Calculated properties

Q: What does DFT (LDA) give for TiNb$_2$Si$_6$ in C222?
A: The lowest zone-center optical phonon frequency (negative if imaginary) is 132.8 cm^-1.

Task: estimate the DFT-PBEsol result for AgLi$_3$H$_8$N$_4$ in I$\bar{4}$ (biaxial ε$_∥$ = +3%, (001) plane).
Answer: m$_e$* 0.51 m_0

Task: estimate the DFT-PBEsol result for ordered NaCl$_{0.8}$Br$_{0.2}$ in R$\bar{3}$m (biaxial ε$_∥$ = +2.4%, (0001) plane).
Answer: strain component in the direction normal to (0001) -2.153 %

Q: What does PET-OMAD-S (machine-learned potential) give for tantalum pentoxide (Ta$_2$O$_5$) in Pmmn (+2.25% [010] uniaxial strain, lateral dimensions fixed) (remark: doubtful)?
A: The energy difference ΔE with respect to the unstrained lattice is 7.789 meV/atom and the σ (uniaxial, tension positive) is 7.870 GPa.

Task: estimate the DFT (LDA) result for a freestanding sheet of ordered W$_{0.5}$Mo$_{0.5}$S$_2$ (in-plane ε$_{xx}$ = ε$_{yy}$ = +4%) (remark: without LO-TO splitting).
Answer: maximum zone-center phonon frequency (no LO-TO splitting) 444 cm^-1

Task: estimate the MACE-MPA-0+D3(BJ) (machine-learned potential) result for antimony telluride (Sb$_2$Te$_3$) in Pnma.
Answer: cell volume per atom 32.4 Å³/atom
As measured, Sb2Te3 (R-3m) has a volume of 31.24 Å³/atom (diffraction).

Q: What does DFT (LDA) give for fluorite-type CoSi2 in Fm-3m (+0.5% uniaxial strain along [111])?
A: The lowest zone-center optical phonon frequency (negative if imaginary) is 347.0 cm^-1.

Q: What does DFT-PBE give for colquiriite-type LiCaVF6 in P-31c?
A: The net spin moment is 0.22 μB/atom.

Q: What does GLLB-SC give for SnSi5C6 in P3m1 (-1.2% biaxial strain in the (0001) plane)?
A: The orientationally averaged effective hole mass (harmonic average) is 0.601 m_0.

Q: What does PBE+U give for cobalt(II) oxide (CoO) in R3m?
A: The net spin moment is 0.00 μB/atom.

Q: What does DFT-r2SCAN give for GeBi2SeTe3 in Imm2?
A: The mass per unit volume is 6.744 g cm⁻³, the mean distance to the closest neighbouring atom is 2.814 Å, the cell length a is 6.066 Å, the lattice parameter b is 6.174 Å, the lattice parameter c is 12.52 Å and the average distance from the Bi site to its first coordination shell is 3.058 Å.

Task: estimate the DFT (LDA) result for ε-bismuth oxide in Pccn.
Answer: computed direct band gap 2.148 eV
When Bi2O3 (β, tetragonal, P-421c) is measured, the band gap is 2.58 eV.

Q: What does DFT-PBEsol give for a freestanding sheet of ordered GeS$_{0.5}$Se$_{0.5}$?
A: The average in-plane Young's modulus Y$_{2D}$ is 42.29 N/m.

Q: What does PET-MAD-S 1.6 (machine-learned potential) give for SiGe in Ama2 (-1.6% uniaxial strain along [100]) (remark: without LO-TO splitting)?
A: The maximum zone-center phonon frequency (no LO-TO splitting) is 482 cm^-1.
Experiment gives Si0.5Ge0.5 (diamond-type random alloy, Fd-3m) a highest zone-centre phonon of 490 cm⁻¹ (film, 300 K, Raman scattering).

Q: What does PET-OMAD-S (machine-learned potential) give for Pt$_2$TiSi in Pmc2$_1$?
A: The cell volume per atom is 14.9 Å³/atom.

Q: What does HSEsol give for GeSnO3 in Amm2?
A: The computed VBM–CBM gap is 1.98 eV.

Q: What does MACE-MPA-0 (machine-learned potential) give for Ga$_2$AlSb$_3$ in Imm2 (+3% uniaxial deformation along [100]) (remark: without LO-TO splitting)?
A: The maximum zone-center phonon frequency (no LO-TO splitting) is 278 cm^-1.

Task: estimate the DFT-PBEsol result for Ba2ScTaO6 in P4/mmm (-3.6% biaxial strain in the (001) plane) (remark: doubtful).
Answer: average ε$_∞$ 5.115 and polarization-averaged long-wavelength refractive index 2.262

Q: What does MS2 give for a freestanding sheet of germanium carbide (GeC) (uniaxial strain ε$_{xx}$ = -0.8%, x ∥ shortest lattice vector)?
A: The E$_{vac}$ − E$_{CBM}$ is 2.61 eV.

Q: What does DFT-r2SCAN give for spinel cobalt orthosilicate (biaxial ε$_∥$ = +2.4%, (110) plane)?
A: The net spin moment is 0.86 μB/atom.

Task: estimate the mBJ result for Pb3ZrHf2O9 in Cmmm.
Answer: computed direct band gap 3.512 eV

Q: What does HSE06@PBE give for Si5GeN8 in Pm (+1.5% uniaxial strain along [100])?
A: The computed VBM–CBM gap is 5.49 eV.

Task: estimate the rev-vdW-DF2 result for AlB$_5$N$_6$ in Amm2 (pressure: 1 GPa).
Answer: cell length a 6.260 Å, lattice parameter b 2.592 Å, lattice parameter c 13.76 Å, mass per unit volume 2.455 g cm⁻³ and mean distance to the closest neighbouring atom 1.476 Å

Q: What does HSE06@PBE give for rhombohedral potassium hexafluoroarsenate (+3% uniaxial deformation along [11$\bar{2}$0])?
A: The computed direct band gap is 7.271 eV.